{"formula": "AlB3N4", "sg": "Imm2", "case": "at 3 GPa", "xc": "rev-vdW-DF2", "calculated minimum direct band gap [eV]": 2.588}
{"formula": "Ba2GeO4", "sg": "I4/mmm", "xc": "DFT-PBE", "calculated minimum direct band gap [eV]": 2.550}
{"formula": "beta-Si3N4", "case": "-2% biaxial strain in the (0001) plane", "xc": "HSE06@PBE", "calculated minimum direct band gap [eV]": 5.750, "expt.": "unstrained Si3N4 (cubic spinel, Fd-3m): band gap 4.8 eV (powder, soft X-ray absorption and emission spectroscopy)"}
{"formula": "Mn2P2S3Se3", "sg": "R3", "case": "+1% biaxial strain in the (0001) plane", "xc": "DFT (LDA)", "calculated minimum direct band gap [eV]": 1.022}
{"formula": "ZnLa2O4", "sg": "I4/mmm", "xc": "SCAN", "calculated minimum direct band gap [eV]": 3.010}
{"formula": "AlN", "sg": "P6_3/mmc", "xc": "HSE06@PBE", "calculated minimum direct band gap [eV]": 6.521, "expt.": "AlN (F-43m): smallest direct gap 5.93 eV (film, spectroscopic ellipsometry)"}
{"formula": "BaSnF4", "sg": "P4/nmm", "xc": "rev-vdW-DF2", "calculated minimum direct band gap [eV]": 3.575}
{"formula": "Sr2ZrHfO6", "sg": "P4/mmm", "case": "at 8 GPa", "xc": "DFT-PBEsol", "calculated minimum direct band gap [eV]": 3.660}
{"formula": "LiTaO3", "sg": "Pnma", "xc": "HSE06@PBE", "calculated minimum direct band gap [eV]": 4.333, "expt.": "LiTaO3 (R3c): smallest direct gap 4.9 eV (298 K)"}
{"formula": "GeSi2O6", "sg": "C2", "case": "-1.6% uniaxial strain along [001]", "xc": "PBE0", "calculated minimum direct band gap [eV]": 7.425}
{"formula": "GaScO3", "sg": "C2/m", "case": "on the lattice of GaAlO3", "xc": "DFT-PBEsol", "calculated minimum direct band gap [eV]": 4.196}
{"formula": "wurtzite MgTe", "case": "-1.5% biaxial strain in the (0001) plane", "xc": "DFT-PBEsol", "calculated minimum direct band gap [eV]": 2.387, "expt.": "unstrained MgTe (β, wurtzite, P63mc): band gap 3.49 eV (direct)"}
{"formula": "Li6LaYSb4", "sg": "P2/m", "case": "on the lattice of Li6LaYBi4", "xc": "DFT-PBEsol", "remark": "doubtful: the gap is so narrow that the bands may be crossed or inverted", "calculated minimum direct band gap [eV]": 0.398}
{"formula": "HP3-SiS2", "case": "+1.5% biaxial strain in the (001) plane", "xc": "GW (G₀W₀@PBE)", "calculated minimum direct band gap [eV]": 4.225}
{"formula": "alpha-Ga4GeO8", "sg": "C2/m", "xc": "DFT (LDA)", "calculated minimum direct band gap [eV]": 2.251}
{"formula": "zinc-blende SiGe", "xc": "GFN1-xTB (tight binding)", "calculated minimum direct band gap [eV]": 1.857}